Computed values

GaNaF4 in Cmcm
functional: HSE06@PBE
theoretical band gap: 7.97 eV

Pb6C5Ge in P3m1
functional: WC
theoretical band gap: 0.00 eV

AlIn2Sb3 in P-3m1
functional: PBEsol
theoretical band gap: 0.00 eV

hexagonal BN, under biaxial strain of +3% in the (0001) plane
functional: vdW-DF
theoretical band gap: 3.36 eV
experiment: unstrained BN (h-BN, P63/mmc): band gap = 5.9 eV (approximate)

NiPtSi in Amm2
functional: RPBE
theoretical band gap: 0.00 eV
experiment: NiPtSi (P-62m): band gap = 0 eV (metallic, no gap)

NiCo2Ru6Nb3 in Pmm2, P = 8 GPa
functional: PBE
theoretical band gap: 0.00 eV

SnTiBa2O6 in P4/mmm, using the Pb2TiSnO6 cell parameters
functional: PBEsol
theoretical band gap: 1.87 eV

Cu2Sc in I4/mmm, P = 10 GPa
functional: LDA
theoretical band gap: 0.00 eV

Bi2Si3O9 in P63/m
functional: HSE06@PBE
theoretical band gap: 4.83 eV

CuAu-ordered Ga2AsP
functional: HSE06+D3(BJ)
theoretical band gap: 1.89 eV
experiment: Ga2AsP (alloy, F-43m): band gap = 2.0 eV (300 K)

Hf2ZrBa3O9 in P4/mmm
functional: PBEsol
theoretical band gap: 3.32 eV

PdNa2C2 in P-3m1, P = 10 GPa
functional: HSE06@PBE
theoretical band gap: 1.18 eV
experiment: PdNa2C2 (P-3m1) at ambient pressure: smallest direct gap = 2.09 eV (powder, diffuse reflectance)